Simulation summary

At the r2SCAN level, B2 NiMn [Pm-3m] (4 GPa) shows a magnetization M of 2.37 μB per atom.

At the PBE level, V3Sb2Se3 [P-62m] shows a magnetization M of 0.46 μB per atom.

At the revTPSS level, the lithium manganese tin oxide LiMnSnO4 [Pmc21] (ferromagnetic) shows a magnetization M of 0.57 μB per atom.

According to r2SCAN, the hafnium titanium vanadium oxide HfTiV2O8 [Cmm2] (+1% (010) biaxial strain) has a magnetization M of 0.17 μB per atom.

At the MS2 level, L12 Fe3Ga shows a magnetization M of 1.73 μB per atom.

At the PBE+U level, NaAgCr3O7 [Fmmm] shows a magnetization M of 0.50 μB per atom.

According to LDA, Fe2Au3Ni3 [P-4m2] has a magnetization M of 0.99 μB per atom.

At the r2SCAN level, intermetallic CoPtCu4 [R-3m] shows a magnetization M of 0.35 μB per atom.

According to PBE, intermetallic CrFePt3Ni3 [P-4m2] has a magnetization M of 1.03 μB per atom.

According to PBE+U, the sodium cobalt indium fluoride Na2CoInF7 [Ima2] has a magnetization M of 0.27 μB per atom.

According to HSE06, the lithium calcium titanium hydride LiCaTiH6 [F-43m] (in the LiSrTiH6 lattice) has a magnetization M of 0.11 μB per atom.

At the WC level, the vanadium niobium tantalum oxide VNb2TaO8 [Pm] shows a magnetization M of 0.20 μB per atom.

According to PBE, Rb4FeSbCl12 [P4/mmm] has a magnetization M of 0.28 μB per atom.

Measurements on LaFeO3 (orthorhombic perovskite, Pnma) find a saturation moment per atom of 0.0088 μB (single crystal, in a saturating field, weak ferromagnetic moment of canted antiferromagnet, bulk). At the AM05 level, lanthanum iron oxide [P-3m1] shows a magnetization M of 1.00 μB per atom.

At the SCAN level, intermetallic TiMoCo3Al3 [R-3m] shows a magnetization M of 0.60 μB per atom.

According to PBE, Ba2CuCr2P4 [Ibam] has a magnetization M of 0.00 μB per atom.

At the PBE level, titanium disilicide [Fm-3m] shows a magnetization M of 0.13 μB per atom.

According to r2SCAN, Pd4Co2Si3 [Amm2] (spins alternating (010) planes) has a magnetization M of 0.00 μB per atom.

At the r2SCAN level, SrCr3O7 [Pmmn] shows a magnetization M of 0.55 μB per atom.

At the PBE level, intermetallic Co3Ag2Cu [P3m1] (+1.6% equibiaxial strain in (0001), other strain components zero) shows a magnetization M of 0.82 μB per atom.

According to LDA, a sheet of FeInO2Cl2 has a magnetization M of 0.74 μB per atom.

As measured, CrNiAs (P-62m) has a saturation moment per atom of 0.3713 μB (powder, 4.2 K, SQUID magnetometry). According to LDA, the chromium nickel arsenide CrNiAs [P-62m] has a magnetization M of 0.97 μB per atom.

At the r2SCAN level, Co2PbSb3O8 [Ama2] shows a magnetization M of 0.00 μB per atom.

According to PBEsol, intermetallic Mn2PtPd2Ni3 [Pmm2] has a magnetization M of 1.15 μB per atom.